TaNbRh2 (P4/mmm, #123)
functional: r2SCAN
ΔHf: -0.48 eV per atom

delta-Cr
functional: r2SCAN
average volume per atom: 11.5 Å³ per atom
measured: Cr (Im-3m): volume 11.99 Å³/atom (diffraction)

ZnCr2O6 (C2/m, #12)
functional: r2SCAN+U shifted to the HSE06 gap
refractive index (589 nm, 3° from c): 2.28
refractive index nb at 589 nm: 2.43
n(589 nm) nearly ⊥ bc: 2.50

TbAu2Si2 (I4/mmm)
functional: r2SCAN
N(EF) with SOC: 0.23 per eV per atom

AgPd2F6 (C2/m, #12)
functional: r2SCAN
stiffness matrix element C46: 7.7 GPa

K2NaBiF6 (P21/c, #14)
functional: r2SCAN
electron effective mass at 11° from [10−1]: 1.4 m0
electron effective mass me* along the b direction: 1.7 m0
electron effective mass at 24° from [101]: 1.8 m0

CsPbPO4 (Pnma, #62)
functional: r2SCAN
Bader partial charge averaged over Cs sites: 0.89 e
Bader partial charge averaged over Pb sites: 1.44 e
Bader partial charge averaged over P sites: 3.84 e
Bader partial charge averaged over O sites: -1.54 e

C14H10CdN6O6 (C2/c)
functional: r2SCAN+rVV10
Bader partial charge averaged over Cd sites: 1.36 e
Bader partial charge averaged over C sites: 0.32 e
Bader partial charge averaged over O sites: -0.58 e
Bader partial charge averaged over N sites: -0.58 e
Bader partial charge averaged over H sites: 0.11 e

D019 MoIr3
functional: r2SCAN
reflectivity (450 nm): 63 %
reflectivity (550 nm): 61 %
reflectivity (633 nm): 59 %
reflectivity (650 nm): 59 %

BaCuBi2 (P4/nmm)
functional: r2SCAN+rVV10
NN Cu–Bi separation: 2.70 angstrom
minimum Bi–Bi interatomic distance: 3.28 angstrom
NN Ba–Bi separation: 3.55 angstrom

Hf3Pd12Ga (P4/mmm, #123)
functional: r2SCAN
Bader partial charge averaged over Hf sites: 1.85 e
Bader partial charge averaged over Pd sites: -0.52 e
Bader partial charge averaged over Ga sites: 0.65 e

Cs2AgCeCl6 (Fm-3m, #225)
functional: r2SCAN+U
average electron effective mass: 16.00 m0